revPBE gives Au2MnLa (space group No. 123) (remark: doubtful: it includes the strain energy of another functional's geometry) a formation energy of -0.38 eV/atom. DFT (r2SCAN) gives wurtzite InAs (space group No. 186) an elastic constant C33 of 116.9 GPa, an elastic constant C44 of 23.38 GPa, a Poisson's ratio (Hill average) of 0.289, a Vickers hardness (empirical estimate) of 4.329 GPa, a longitudinal speed of sound in a polycrystal of 4.173 km/s and a transverse speed of sound in a polycrystal of 2.271 km/s. When InAs (F-43m) is measured, the Poisson's ratio is 0.282 (isotropic average of measured elastic constants), the longitudinal speed of sound is 4.35 km/s and the transverse speed of sound is 2.35 km/s. When InAs (sphalerite, F-43m) is measured, the Vickers hardness is 3.3 GPa. revPBE gives AlVO3 (space group No. 155) (+3% uniaxial strain along [11-20]) a density of states within about 0.2 eV of the Fermi level of 0.486 states/eV per atom, a spin polarisation near the Fermi level of 100 % and a largest spin moment on one atom of 1.825 μB. vdW-DF-cx gives Sn3ZnO4 (space group No. 99) an electron effective mass of 0.50 m_e. DFT (r2SCAN) predicts that Nb2SrO6 (space group No. 123) (+0.75% biaxial strain in the (001) plane) (remark: doubtful) has an electron effective mass of 0.43 m_e. DFT (PBE) gives a two-dimensional (2D) nanosheet of WTaO4 a mean distance to the nearest neighbour of 2.052 Å, a height between the outermost atoms of 2.398 Å, a lattice constant a of 2.906 Å, a lattice constant b of 5.050 Å and a mean distance from the O site to its 3 nearest neighbours of 2.064 Å. HSEsol predicts that ScGa2AlO6 (space group R3) (+1.5% biaxial strain in the (0001) plane) has a theoretical smallest direct gap of 5.053 eV. DFT (PBEsol) gives ordered Ge0.875Si0.125 (space group No. 156) (-2.25% uniaxial strain along [11-20], other dimensions held) an energy relative to the unstrained cell of 5.506 meV/atom and a uniaxial stress, positive in tension of -3.451 GPa. LDA+SOC predicts that SbAlNP (space group No. 156) has a density of states within about 0.2 eV of the Fermi level of 0.284 states/eV per atom. DFT (PBE) predicts that InScN2 (space group P3m1) has a theoretical band gap of 1.40 eV. PET-OMAD-S (machine-learned potential) predicts that Cd3SnSe2Te2 (space group No. 12) has a volume of 25.5 Å³/atom. DFT (PBEsol) predicts that MnLaPO (space group No. 129) (at 4 GPa) (remark: doubtful) has a largest spin moment on one atom of 1.051 μB. In the lab, MnLaPO (ZrCuSiAs type tetragonal, P4/nmm) at ambient pressure shows an ordered moment of 3.28 μB (powder, for Mn, neutron diffraction). PET-OMAD-S (machine-learned potential) predicts that ordered Cd0.25Hg0.25Zn0.5Te (space group No. 156) has a lowest optical phonon at the zone centre (negative if imaginary) of 20.58 cm⁻¹. PET-MAD-S 1.6 (machine-learned potential) predicts that TaMoN2 (space group Pmm2) has a lowest optical phonon at the zone centre (negative if imaginary) of 134.3 cm⁻¹. GFN1-xTB (tight binding) predicts that 39R-SiC (-1.5% biaxial strain in the (11-20) plane) has a theoretical band gap of 2.07 eV. In experiments on unstrained SiC (6H), the band gap is 3.03 eV (indirect; same value listed for 0 K and room temperature). DFT (PBEsol) predicts that SrBa2SO6 (space group No. 225) (remark: without LO-TO splitting) has a highest zone-center phonon of 742 cm-1.